First-principles data

| Crystal | Symmetry | Case | Method | Result | experiment |
|---|---|---|---|---|---|
| PtCuSn2 | P-3m1 | (0001) plane strained biaxially by -1% | DFT-LDA | unit-cell parameter a 4.027 angstrom; c-axis length 5.240 angstrom; mass per unit volume 11.20 g cm⁻³; mean distance to the closest neighbouring atom 2.636 angstrom; shortest Sn–neighbor distance in the first coordination shell 2.653 angstrom; longest Sn bond length in the first coordination shell 2.684 angstrom | - |
| magnetite (iron(II,III) oxide) | Fd-3m | - | DFT (PBEsol) | unit-cell parameter a 8.275 angstrom; mass per unit volume 5.427 g cm⁻³; mean distance to the closest neighbouring atom 1.907 angstrom | a = 8.394 Å (inverse spinel), density 5.2 g/cm³ (inverse spinel) |
| Ga3AlO6 | Cm | +1% biaxial strain in the (100) plane | DFT (PBE) | unit-cell parameter a 12.19 angstrom; b lattice parameter 3.070 angstrom; c-axis length 5.897 angstrom; mass per unit volume 5.159 g cm⁻³; mean distance to the closest neighbouring atom 1.881 angstrom; shortest O–neighbor distance in the first coordination shell 1.861 angstrom | - |
| ordered Ga0.75Al0.25As | P3m1 | pressure: 4 GPa | DFT (PBE) | unit-cell parameter a 3.987 angstrom; c-axis length 13.13 angstrom; mass per unit volume 4.922 g cm⁻³; mean distance to the closest neighbouring atom 2.446 angstrom; shortest Al–neighbor distance in the first coordination shell 2.438 angstrom; longest Al bond length in the first coordination shell 2.448 angstrom | - |
| MoReS2Se2 | P-6m2 | - | r2SCAN+D3(BJ) | unit-cell parameter a 3.292 angstrom; c-axis length 12.43 angstrom; mass per unit volume 7.180 g cm⁻³; mean distance to the closest neighbouring atom 2.455 angstrom | - |
| Mg4H2O5 | P-3m1 | +1.5% [1-100] uniaxial strain | PBE+D3(BJ) | unit-cell parameter a 3.060 angstrom; c-axis length 11.90 angstrom; mass per unit volume 3.113 g cm⁻³; mean distance to the closest neighbouring atom 1.694 angstrom; shortest Mg–neighbor distance in the first coordination shell 2.050 angstrom; longest Mg bond length in the first coordination shell 2.160 angstrom | - |
| In3PAs2 | P63mc | - | DFT (PBEsol) | unit-cell parameter a 4.244 angstrom; c-axis length 20.96 angstrom; mass per unit volume 5.337 g cm⁻³; mean distance to the closest neighbouring atom 2.590 angstrom | - |
| MgZn3S2Se2 | P3m1 | - | DFT (PBE) | unit-cell parameter a 3.989 angstrom; c-axis length 13.12 angstrom; mass per unit volume 4.066 g cm⁻³; mean distance to the closest neighbouring atom 2.427 angstrom | - |